Simulation summary

PBEsol gives NbW₃Ge₂Si₆ (space group Cm) a crystal density of 9.455 g/cm³, an average distance from each atom to its closest neighbor of 2.614 Å, a lattice parameter along the a axis of 7.994 Å, a unit cell dimension b of 4.587 Å, a lattice constant c of 9.179 Å and a lattice angle β of the conventional cell of 90.01 degrees.

PBE predicts that ordered BaSnSe₁.₅Te₁.₅ (space group P-6m2) has a crystal density of 5.629 g/cm³, an average distance from each atom to its closest neighbor of 3.027 Å, a lattice parameter along the a axis of 7.375 Å, a lattice constant c of 7.088 Å and a mean bond length between the Sn site and its 8 nearest neighbours of 3.062 Å.

Experimentally, NaO (P-62m) has a density of 2.55 g/cm³ (293 K). r²SCAN gives NaO (disodium peroxide) (space group Pm-3m) a crystal density of 2.964 g/cm³, an average distance from each atom to its closest neighbor of 2.421 Å, a lattice parameter along the a axis of 2.795 Å and a min. NN distance for Na of 2.421 Å.

PBE gives Cu₂ScGaO₄ (space group P-3m1) a crystal density of 5.192 g/cm³, an average distance from each atom to its closest neighbor of 1.906 Å, a lattice parameter along the a axis of 3.134 Å, a lattice constant c of 11.50 Å and a mean bond length between the Sc site and its 6 nearest neighbours of 2.099 Å.

In experiments on Zr2CIn (P63/mmc), the density is 7.1 g/cm³ (theoretical density from lattice parameters) and a = 3.34, c = 14.91 Å (MAX phase). r²SCAN gives Zr2CIn MAX phase (space group P63/mmc) a crystal density of 6.971 g/cm³, an average distance from each atom to its closest neighbor of 2.523 Å, a lattice parameter along the a axis of 3.364 Å, a lattice constant c of 15.04 Å and a mean bond length between the In site and its 12 nearest neighbours of 3.273 Å.

PBEsol gives Sr₃MgCoO₆ (space group R-3c) (spins alternating (0001) planes) a crystal density of 5.291 g/cm³ and an average distance from each atom to its closest neighbor of 2.084 Å.

PBE predicts that KPb₂O₆I (space group Fm-3m) has a crystal density of 7.055 g/cm³, an average distance from each atom to its closest neighbor of 2.180 Å, a lattice parameter along the a axis of 8.603 Å and a mean bond length between the K site and its 6 nearest neighbours of 2.403 Å.

As measured, K3TaO8 (I-42m) has a = 6.8 Å (powder X-ray diffraction). r²SCAN predicts that K3TaO8 (space group I-42m) has a crystal density of 3.924 g/cm³, an average distance from each atom to its closest neighbor of 1.847 Å, a lattice parameter along the a axis of 6.817 Å, a lattice constant c of 7.762 Å and an avg. 1NN shell distance (K site) of 2.916 Å.